Formula  Symmetry  Theory  Atomic volume [A^3/atom]  observed
Nb<sub>3</sub>B<sub>4</sub>  Immm  PET-OMAD-S (machine-learned potential)  10.3  volume = 10.97 Å³/atom (diffraction)
zincblende beryllium sulfide  F-43m  mBEEF  14.3  -
ZrRuAl  Cmcm  r²SCAN+SOC  17.1  -
RbCsAg4P2  I-4m2  TM  30.9  -